cubic ThAs (#225) by DFT (r2SCAN) -> cell volume per atom 27.2 Å^3/atom; vs measured: volume = 26.62 Å³/atom (diffraction)
TaOsGe (F-43m) by DFT (r2SCAN) -> cell volume per atom 18.0 Å^3/atom
tetragonal UOI4 (#87) by r2SCAN+D4 -> cell volume per atom 37.8 Å^3/atom
trigonal Ba2H3I (#164) by r2SCAN+rVV10 -> cell volume per atom 23.2 Å^3/atom
orthorhombic AuRb2BrF8 (#71) by r2SCAN+rVV10 -> cell volume per atom 16.4 Å^3/atom
In2S3 (R3m) by optB86b-vdW -> cell volume per atom 24.1 Å^3/atom; vs measured: In2S3 (R-3c): volume = 21.83 Å³/atom (diffraction)
KSrBiIBr (P4/nmm) by r2SCAN+rVV10 -> cell volume per atom 35.9 Å^3/atom
rhombohedral Au3PdMgLi3 (#166) by DFT (r2SCAN) -> cell volume per atom 15.2 Å^3/atom